Simulation summary

compound & space group & method & volume per atom [A^3/atom] & experimental value \\
\hline
orthorhombic hafnium germanate & Cmmm, No. 65 & r2SCAN meta-GGA & 11 & HfGeO4 (I41/a): volume 10.34 Å³/atom (diffraction) \\